{"formula": "InK₂LiSeTe", "sg": "I2₁2₁2₁", "xc": "r²SCAN", "volume per atom [Å³/atom]": 32.0}
{"formula": "HfInZnZr", "sg": "I4/mmm", "xc": "PET-OMAD-S (machine-learned potential)", "volume per atom [Å³/atom]": 19.3}
{"formula": "wurtzite AlN", "sg": "P63mc", "case": "-1% uniaxial strain along [0001]", "xc": "revTPSS", "volume per atom [Å³/atom]": 10.4, "expt.": "unstrained AlN (P63mc): volume = 10.43 Å³/atom (diffraction)"}
{"formula": "Ta₂W", "sg": "I4/mmm", "xc": "HSE", "volume per atom [Å³/atom]": 17.2}
{"formula": "HfSc₂Te₄", "sg": "Cmmm", "case": "-1% biaxial strain in the (001) plane", "xc": "r²SCAN", "volume per atom [Å³/atom]": 27.7}
{"formula": "SiTa₂", "sg": "P-3m1", "case": "-3% biaxial strain in the (10-10) plane", "xc": "HSE", "volume per atom [Å³/atom]": 17.2}
{"formula": "La6AlInC2", "sg": "Fm-3m", "xc": "TPSS", "volume per atom [Å³/atom]": 28.2}
{"formula": "LuScIn2", "sg": "P4/mmm", "xc": "GAM", "volume per atom [Å³/atom]": 24.7}
{"formula": "Sc3As2S", "sg": "Immm", "case": "at 15 GPa", "xc": "r²SCAN", "volume per atom [Å³/atom]": 17.3}
{"formula": "Ba₂In₂O₅", "sg": "C2/m", "xc": "PET-OMAD-S (machine-learned potential)", "volume per atom [Å³/atom]": 17.0, "expt.": "Ba2In2O5 (Ima2): volume = 16.97 Å³/atom (diffraction)"}
{"formula": "H4SnP2F2", "sg": "C2/m", "case": "-3% biaxial strain in the (001) plane", "xc": "HSE06+D3(BJ)", "volume per atom [Å³/atom]": 13.7}
{"formula": "BrCl₃F₄Rb₂Sc₂", "sg": "I4mm", "xc": "GGA-PBEsol", "volume per atom [Å³/atom]": 23.3}
{"formula": "NiSn", "sg": "P6/mmm", "xc": "HSE", "volume per atom [Å³/atom]": 16.9, "expt.": "NiSn (P63/mmc): volume = 18.18 Å³/atom (diffraction)"}
{"formula": "Hg₃Te₄Zn", "sg": "I-42m", "xc": "Stillinger-Weber (force field)", "volume per atom [Å³/atom]": 32.3}
{"formula": "SnTa₂", "sg": "I4/mmm", "xc": "HSEsol", "volume per atom [Å³/atom]": 18.5}
{"formula": "RhW₃", "sg": "Pm-3m", "xc": "SevenNet-l3i5 (machine-learned potential)", "volume per atom [Å³/atom]": 15.8}